Simulation summary

Within DFT (LDA), SnPbS2 (R-3m) is found to have a ΔE_f of -0.56 eV/atom.

Within SevenNet-0+D3(BJ) (machine-learned potential), BaHfSiO5 (C2/c) is found to have a frequency of the lowest Γ-point optical mode (negative values denote imaginary frequencies) of 40.73 1/cm.

Experimentally, unstrained BaO (Fm-3m) has a highest zone-centre phonon of 146 cm⁻¹ (infrared TO mode). NiAs-type BaO (P6_3/mmc) (+2% biaxial strain in (10-10), no Poisson relaxation) was studied in AM05 (remark: without LO-TO splitting), where its maximum zone-center phonon frequency (no LO-TO splitting) equals 405 1/cm.

Rb2Li2HfSe4 (C222) was studied in GW (G0W0@PBE), where its calculated bandgap energy equals 4.02 eV.

Within DFT-r2SCAN, LaTeO3F (P-1) (+0.5% axial strain in the [100] direction) is found to have a calculated bandgap energy of 4.19 eV.

CaSn2Se3 (P-3m1) was studied in DFT-HSE06, where its calculated bandgap energy equals 0.63 eV.

Cs3H2F (Immm) was studied in DFT-HSE06, where its calculated direct gap E_g,dir equals 3.782 eV.

In experiments on unstrained BiVO4 (C2/c), the thermal conductivity is 1.74 W/(m K) (polycrystal, 96% dense, 295 K, laser flash diffusivity with DSC heat capacity). Within DFT-r2SCAN, tetragonal zircon BiVO4 (I4_1/amd) (+1.5% axial strain in the [001] direction) is found to have a frequency of the lowest Γ-point optical mode (negative values denote imaginary frequencies) of 58.78 1/cm, an average lattice thermal conductivity at 300 K of 1.808 W/(m·K), a κ_L perpendicular to c at 300 K of 1.590 W/(m·K), a c-axis lattice thermal conductivity at 300 K of 2.244 W/(m·K) and a mean phonon thermal conductivity κ_ph at 300 K, excluding phonon-isotope scattering of 1.808 W/(m·K).

SnSiO4 (Pmmm) was studied in RPA@r²SCAN, where its ΔE_f equals -2.19 eV/atom.

Measurements on SiC (3C, F-43m) at ambient pressure find a smallest direct gap of 6.0 eV (298 K). 4H-SiC (P63mc) (at 5 GPa) was studied in DFT-HSE06, where its calculated direct gap E_g,dir equals 4.459 eV.

Within optPBE-vdW, Co3Al (Fm-3m) is found to have a mean atomic volume of 11.4 Å³ per atom.

Within DD-r²SCANH, In2BiSbS2 (Cm) (-3% axial strain in the [010] direction) is found to have a calculated bandgap energy of 1.58 eV.

AgAlC4P2N2 (Cmm2) was studied in AM05, where its directional harmonic mean hole mass ⟨1/m_h*⟩⁻¹ equals 2.125 mₑ.

Within MACE-MPA-0 (machine-learned potential), Mo7Ag (P4/mmm) (remark: without LO-TO splitting) is found to have a maximum zone-center phonon frequency (no LO-TO splitting) of 217 1/cm.

In experiments on NbSe2 (R3m), the volume is 21.62 Å³/atom (diffraction). 3R-NbSe2 (R3m) was studied in r²SCAN+D3(BJ)-ATM, where its mean atomic volume equals 22.3 Å³ per atom.

HfTi2Zn3 (P4/mmm) was studied in N12-SX, where its calculated bandgap energy equals 0.00 eV.